Compound & Space group & Case & experiment & Theory & Remark & Volume [Å³ per atom] \\
\hline
SnSi5N8 & R-3m & - & - & revTPSS & - & 9 \\
wurtzite CdTe & P63mc & +1.6% biaxial strain in the (0001) plane & unstrained CdTe (F-43m): volume 34.01 Å³/atom (diffraction) & WC & - & 35 \\
potassium silver lutetium chloride K2AgLuCl6 & Fm-3m, cubic & at 2 gigapascals & - & PBE+D3(BJ) & - & 27 \\
Mn2SSe & P-6m2, hexagonal & -1% uniaxial deformation along [1-100] & - & SevenNet-l3i5 (machine-learned potential) & doubtful: it relaxed to a cell whose proportions differ from the given one's by over 8% & 18 \\
titanium tin sulfide TiSnS4 & I-4, tetragonal & +1.5% uniaxial deformation along [001] & - & DFT-LDA & - & 24 \\
cubic lead hafnate & - & starting from the Pm-3m structure & PbHfO3 (Pbam): volume 14.10 Å³/atom (100 K, diffraction) & r2SCAN meta-GGA & - & 14 \\
Sr2ZrTiO6 & P4/mcc & - & - & rigid-ion Morse (force field) & - & 13 \\
bismuth aluminum sulfide BiAlS3 & R3c, rhombohedral & at 1.5 gigapascals & - & PET-OMat-S (machine-learned potential) & - & 21 \\
HfTi5C3N3 & Cm, monoclinic & +2.4% (100) biaxial strain & - & GFN1-xTB (tight binding) & - & 10 \\
ZnTe & F-43m & - & volume 28.22 Å³/atom (diffraction) & DFT (PBE) & - & 29 \\
barium silver selenide BaAg2Se2 & P-3m1, trigonal & - & - & DFT (PBE) & - & 27 \\
Mg10GeBi & C2, monoclinic & - & - & DFT (PBE) & - & 23 \\